crystal & symmetry & case & measured & theory & remark & result \\
\hline
Pt3S2Se4 & C2/m & C2/m order with 44% unlike pairs & - & PBE+D3(BJ) & - & volume 19.1 Å^3/atom \\
GaInSe$_2$ & - & 2D sheet & - & DFT-r2SCAN & doubtful & ionization potential 6.11 eV \\
body-centered cubic Ta & - & - & bulk modulus 194 GPa (isothermal, pressure derivative fixed from ultrasonics, diamond anvil cell XRD) & DFT-PBEsol & - & bulk elastic modulus 209 GPa \\
PbGe11 & P3m1 & - & - & DFT-PBE & - & electronic density of states near the Fermi level (within about 0.4 eV) 0.126 states/eV per atom \\
Ga$_2$InN$_6$Sc$_3$ & P3m1 & ε$_{biax}$ = -3.6% in the (0001) plane & - & DFT-PBEsol & doubtful & average high-frequency dielectric constant 9.560; direction-averaged n(0) 3.092 \\
In$_4$PSb$_3$ & P3m1 & - & - & DFT-PBE & - & electronic density of states near the Fermi level (within about 0.2 eV) 0.050 states/eV per atom \\
SSe$_2$TeZn$_4$ & P3m1 & ε$_{biax}$ = +2% in the (0001) plane & - & DFT (LDA) & - & effective mass of electrons 0.11 m₀ \\
cubic perovskite NbO$_3$Sr & Pm$\bar{3}$m & - & - & DFT-PBEsol & - & E$_f$ -2.97 eV per atom \\
InN$_2$Sc & R$\bar{3}$m & - & - & DFT-PBE & - & computed bandgap energy 1.87 eV \\
GePt$_6$Si$_2$ & P$\bar{6}$ & +2% [0001] uniaxial strain & - & PET-OMat-S (machine-learned potential) & - & volume 15.3 Å^3/atom \\
MgO$_5$Sb$_2$ & Cmcm & - & - & DFT-PBE & doubtful: it includes the strain energy of another functional's geometry & E$_f$ -1.51 eV per atom \\
AsGa$_2$Sb & Pmm2 & ε$_{biax}$ = -1.2% in the (100) plane & - & DFT-PBE & - & volume 26.3 Å^3/atom \\
Ru3HgC & Pm-3m & - & - & DFT-PBEsol & doubtful & volume 13.4 Å^3/atom \\
Ge$_2$SSe & Pmc2$_1$ & ε$_{biax}$ = +3% in the (001) plane & unstrained Ge2SSe (alloy, Pnma): band gap 1.28 eV (optical absorption) & DFT (LDA) & - & computed bandgap energy 0.73 eV \\
IrPtSi$_4$Ti$_2$ & Pm & - & - & DFT (LDA) & - & volume 13.8 Å^3/atom \\
MoSSe & - & 2D sheet, -0.8% in-plane uniaxial strain perpendicular to the shortest lattice vector & - & DFT (LDA) & - & average distance from each atom to its closest neighbor 2.418 Å; thickness excluding van der Waals radii 3.223 Å; shortest Se–neighbor distance in the first coordination shell 2.495 Å; longest center-to-vertex distance in the Se coordination polyhedron 2.501 Å; in-plane transverse strain 0.183 % \\
CsCaI$_2$Br & Pmmm & +1% biaxial strain in the (001) plane & - & DFT (LDA) & - & energy relative to the unstrained structure 1.112 meV atom⁻¹; average in-plane stress (tensile positive) 0.477 GPa \\
BaO$_6$PbTi$_2$ & Amm2 & with the lattice vectors of BaPbSn$_2$O$_6$ & - & MACE-MPA-0+D3(BJ) (machine-learned potential) & - & lowest zone-center optical phonon frequency (negative if imaginary) -186.3 cm⁻¹ \\
CdGeI$_4$ & Pm & -2.25% [010] uniaxial strain & - & PET-MAD-S 1.6+D3(BJ) (machine-learned potential) & - & volume 35.2 Å^3/atom \\
HfVCN & P3m1 & - & - & SevenNet-l3i5 (machine-learned potential) & - & lowest zone-center optical phonon frequency (negative if imaginary) 180.5 cm⁻¹ \\
N$_2$VW & P6$_3$/mmc & - & - & DFT-PBE & - & crystallographic density D$_x$ 11.54 g/cm³; average distance from each atom to its closest neighbor 2.105 Å; lattice parameter a 2.800 Å; cell length c 11.14 Å; ⟨d$_{NN}$⟩ (V site, 6-fold coordination) 2.076 Å \\
PtS$_7$SeSn$_3$ & R3m & - & - & DFT-PBEsol & - & volume 23.0 Å^3/atom \\
GeO$_6$Si$_2$ & C222 & P = 8 GPa & - & HSE06@PBE & - & computed bandgap energy 6.70 eV \\
N$_6$Nb$_3$Ti$_2$V & Cm & ε$_{biax}$ = -3% in the (001) plane & - & DFT-PBE & - & volume 9.8 Å^3/atom \\
CsKPb2Br6 & P4/mmm & - & - & PBE+D3 & doubtful: it includes the strain energy of another functional's geometry & E$_f$ -1.48 eV per atom \\
CuCdGaO3 & P3m1 & at 8 GPa & - & WC & - & computed bandgap energy 0.00 eV \\
SeTeZn$_2$ & P3m1 & - & - & DFT-PBEsol & without LO-TO splitting & ω$_{max}$(Γ) 214 cm⁻¹ \\
CdSe$_2$Zn & P3m1 & - & CdSe2Zn (alloy, F-43m): band gap 2.1 eV (experimental value quoted from Adachi's 2009 compilation) & DFT (LDA) & - & computed E$_g$^dir 0.752 eV \\
IrRu & P$\bar{6}$m2 & ε$_{biax}$ = -3.6% in the (0001) plane & - & CHGNet 0.3.0 (machine-learned potential) & - & energy relative to the unstrained structure 44.71 meV atom⁻¹; average in-plane stress (tensile positive) -15.67 GPa \\
NZr & P6$_3$/mmc & +2.25% biaxial strain in (10$\bar{1}$0), no Poisson relaxation & - & PET-OMat-S (machine-learned potential) & - & lowest zone-center optical phonon frequency (negative if imaginary) 144.5 cm⁻¹ \\
SbTe & Fm-3m & - & - & DFT-PBEsol & - & volume 30.3 Å^3/atom \\
Cd2HfSnO6 & P4/m & on the lattice of Pb2HfSnO6 & - & DFT-PBEsol & - & average distance from each atom to its closest neighbor 2.175 Å; ⟨d$_{NN}$⟩ (Cd site, 8-fold coordination) 2.681 Å \\